Computed values

MACE-MPA-0 (machine-learned potential) predicts that PdNiSi2 [Pmn21] has a Voigt–Reuss–Hill shear modulus of 66.63 GPa and an E_VRH of 175.4 GPa.
PET-OMat-S (machine-learned potential) predicts that VNiSi [F-43m] has a Voigt–Reuss–Hill shear modulus of 72.48 GPa, an E_VRH of 188.6 GPa, a C11 of 237.9 GPa, a C12 of 118.4 GPa, a C44 of 82.46 GPa and a Hill-averaged Poisson ratio of 0.301.
MACE-MPA-0 (machine-learned potential) predicts that Mn3IrAl3Sn [P-6m2] has a Voigt–Reuss–Hill shear modulus of 45.11 GPa, an E_VRH of 118.0 GPa, a C11 of 180.7 GPa, a C12 of 67.40 GPa, a C13 of 63.38 GPa and a C33 of 169.9 GPa.
PET-OMAD-S (machine-learned potential) predicts that wurtzite AlSb has a Voigt–Reuss–Hill shear modulus of 26.80 GPa, an E_VRH of 68.67 GPa, a C11 of 89.39 GPa, a C12 of 35.98 GPa, a C13 of 28.92 GPa and a C33 of 104.4 GPa. In experiments on AlSb (F-43m), the shear modulus is 31.9 GPa. In experiments on AlSb (zincblende, F-43m), the Young's modulus is 79.4 GPa (isotropic polycrystal average).
SevenNet-0 (machine-learned potential) gives ZrNbSi4 [C2/m] a Voigt–Reuss–Hill shear modulus of 49.79 GPa, an E_VRH of 134.0 GPa, a Hill-averaged Poisson ratio of 0.346, a speed of sound (longitudinal, polycrystalline) of 6.412 km s⁻¹, a transverse wave speed cT in a polycrystalline solid of 3.112 km s⁻¹ and an elastic-constant Debye temperature TD of 413.5 K.
PET-OMat-S (machine-learned potential) gives Ti4GeSi [P-6m2] a Voigt–Reuss–Hill shear modulus of 74.17 GPa, an E_VRH of 187.8 GPa, a C11 of 230.8 GPa, a C12 of 116.9 GPa, a C13 of 53.49 GPa and a C33 of 293.4 GPa.
MACE-MPA-0 (machine-learned potential) predicts that SnN [Fm-3m] has a Voigt–Reuss–Hill shear modulus of 58.83 GPa, an E_VRH of 156.7 GPa, a C11 of 253.2 GPa, a C12 of 106.1 GPa and a C44 of 50.66 GPa.
GFN1-xTB (tight binding) gives ZrNb7 [P2/m] (remark: doubtful: it relaxed to a cell whose proportions differ from the given one's by over 8%) a Voigt–Reuss–Hill shear modulus of 28.48 GPa and an E_VRH of 75.65 GPa.